Calculated properties

compound & space group & system & theory & remark & result & lab value \\
\hline
Ta4Nb7Mo & No. 139 & - & DFT (LDA) & - & density of states within about 0.4 eV of the Fermi level 1.257 states/eV per atom & - \\
WGa3 & No. 25 & - & MACE-MPA-0 (machine-learned potential) & - & shear modulus (Hill average) 38.97 GPa; Young's modulus (Hill average) 107.5 GPa; Poisson's ratio (Hill average) 0.379; longitudinal speed of sound in a polycrystal 4.384 km/s; transverse speed of sound in a polycrystal 1.937 km/s; elastic Debye temperature 259.9 K & - \\
Cd5Sn3Se8 & No. 166 & +3% biaxial strain parallel to (0001), zero out-of-plane strain & optPBE-vdW & - & density of states within about 0.4 eV of the Fermi level 0.173 states/eV per atom; energy relative to the unstrained cell 15.58 meV/atom; mean in-plane stress, positive in tension 3.213 GPa & - \\
chalcopyrite magnesium germanium phosphide & - & +2.4% strain applied along the [001] axis & DFT (r2SCAN) & without LO-TO splitting & highest zone-center phonon 388 cm-1 & - \\
YAuSe2 & No. 166 & - & GW (G₀W₀@HSE06) & - & calculated smallest direct gap 3.764 eV & - \\
In2BAs2Sb & No. 44 & - & WC & - & formation energy 0.04 eV/atom & - \\
Pt2PdB & No. 74 & - & rev-vdW-DF2 & - & density of states within about 0.4 eV of the Fermi level 0.533 states/eV per atom & - \\
Nb3Au2 & No. 139 & - & MACE-MPA-0 (machine-learned potential) & - & lowest optical phonon at the zone centre (negative if imaginary) 90.38 cm⁻¹ & - \\
In3BP3Sb & No. 156 & in the Ga3BP3Sb lattice & TPSS & - & density of states within about 0.2 eV of the Fermi level 0.210 states/eV per atom & - \\
cadmium chloride & No. 122 & - & DFT-PBEsol & - & volume 29.6 Å³/atom & CdCl2 (R-3m): volume 24.94 Å³/atom (diffraction) \\
lithium peroxide & No. 187 & - & SG4 & - & calculated smallest direct gap 2.238 eV & LiO (P63/mmc): optical gap 3.0 eV (powder, 295 K, UV/Vis diffuse reflectance) \\
Pb2SeTe & No. 25 & - & hybrid DFT (HSE06) & - & volume 32.6 Å³/atom & - \\
LaLu3S8 & No. 1 & - & MACE-MPA-0 (machine-learned potential) & - & lowest optical phonon at the zone centre (negative if imaginary) 56.52 cm⁻¹ & - \\
Bi3S3O2 & No. 139 & +3% uniaxial deformation along [100], cell otherwise fixed & rVV10 & - & lowest optical phonon at the zone centre (negative if imaginary) -59.74 cm⁻¹ & - \\
ScSnTe & No. 129 & - & DFT (LDA) & - & lowest optical phonon at the zone centre (negative if imaginary) 38.19 cm⁻¹ & - \\
Sr2PdAlGa2 & No. 187 & - & vdW-DF2 & - & volume 27.6 Å³/atom & - \\